First-principles data

CuZnS₂ (space group No. 187) by PBE+D3(BJ) (remark: doubtful) → electronic DOS in a window of about ±0.4 eV centered on the Fermi energy 0.470 states/eV per atom, largest atomic spin magnetic moment 0.215 Bohr magnetons
tetragonal Ba122 (space group No. 139), uniaxially strained by -1.6% along [001] by DFT (PBEsol) → cell volume per atom 18.7 Å³ per atom; vs lab value: unstrained BaFe2As2 (I4/mmm): volume = 20.43 Å³/atom (293 K, diffraction)
Bi₂Sb₄Te₉ (space group No. 164), ε_biax = -3% in the (0001) plane by DFT (LDA) → calculated smallest valence-to-conduction band gap at the same k-point 0.355 eV
α-titanium nitride bromide, uniaxially strained by -4.5% along [001] by MACE-MPA-0+D3(BJ) (machine-learned potential) → lowest zone-center optical phonon frequency (negative if imaginary) 82.71 1/cm
ordered TlGaS₀.₅Se₁.₅ (space group No. 156), at a pressure of 1.5 GPa by GW (G0W0 from PBE) (remark: doubtful: the gap is so narrow that the bands may be crossed or inverted) → calculated smallest valence-to-conduction band gap at the same k-point 0.176 eV
WSeTe, two-dimensional structure, biaxially strained in plane by +1.2% by Stillinger-Weber (force field) → energy relative to the unstrained structure 3.844 meV atom⁻¹, average in-plane stress σ2D (+ tensile, − compressive) 1.460 N/m
quartz (silica) (space group No. 154), ε_biax = +3% in the (0001) plane by PBEsol+D3(BJ)-ATM → cell volume per atom 13.0 Å³ per atom; vs lab value: unstrained SiO2 (P3121): volume = 12.58 Å³/atom (diffraction)
niobium pentoxide (Nb₂O₅) (space group No. 25), ε_biax = +4.5% in the (001) plane by HSE06@PBE → calculated smallest valence-to-conduction band gap at the same k-point 3.524 eV; vs lab value: unstrained Nb2O5 (orthorhombic, Pbam): band gap = 3.5 eV
wurtzite cadmium sulfide (space group No. 186), uniaxially strained by -2% along [11-20] by DFT (PBEsol) → calculated band gap Eg 1.02 eV; vs lab value: unstrained CdS (wurtzite, P63mc): band gap = 2.42 eV (at Γ)
YCo₂Si₂ (space group No. 139) by DFT (PBEsol) → electronic DOS in a window of about ±0.2 eV centered on the Fermi energy 0.560 states/eV per atom, direction-averaged Drude plasma frequency 3.942 eV, intraband plasma energy for polarisation parallel to the basal plane 3.432 eV, Drude plasma energy ħω_p along the c axis 4.803 eV, bulk resistivity × MFP, directional mean 13.88 10⁻¹⁶ Ω m², ρλ perpendicular to the c-axis 16.22 10⁻¹⁶ Ω m²
argutite (germanium dioxide), uniaxially strained by -0.75% along [110] by PET-OMat-S (machine-learned potential) → lowest zone-center optical phonon frequency (negative if imaginary) 114.5 1/cm
Mg₃F₂Br₄ (space group No. 139) by DFT (r2SCAN) (remark: doubtful: it includes the strain energy of another functional's geometry) → formation energy per atom -2.32 eV/atom
ordered Hf₀.₅Zr₀.₅Sn₂S₆, two-dimensional structure, uniaxial ε = +1% along the shortest lattice translation by DFT (PBE) → ionisation energy 6.72 eV
Bi2RuVO6 (space group P4/mmm), at 4 GPa by DFT (r2SCAN) (remark: doubtful) → cell volume per atom 11.8 Å³ per atom
ordered Sn₀.₅Si₀.₅O₂ (space group No. 4), at a pressure of 4.5 GPa by RPBE+D3 (remark: doubtful) → directionally averaged hole effective mass (harmonic mean) 6.848 m_0
MgLiBi (space group No. 129) by PBE+D4 → formation energy per atom -0.37 eV/atom